Formula  Symmetry  Case  Functional  Mean atomic volume [A^3/atom]  observed
GeAs2S2Te2  I-4m2  -  DFT-PBEsol  22.7  -
rhombohedral B<sub>13</sub>N<sub>2</sub>  -  under 8 GPa  PET-OMAD-S (machine-learned potential)  6.9  B13N2 (R-3m) at ambient pressure: volume = 7.00 Å³/atom (297 K, diffraction)
RhAl<sub>2</sub>  Fm-3m  -  MACE-MPA-0 (machine-learned potential)  16.8  -
orthorhombic nickel germanide  Pnma  +1% [010] uniaxial strain  DFT (LDA)  12.7  unstrained NiGe (Pnma): volume = 13.40 Å³/atom (diffraction)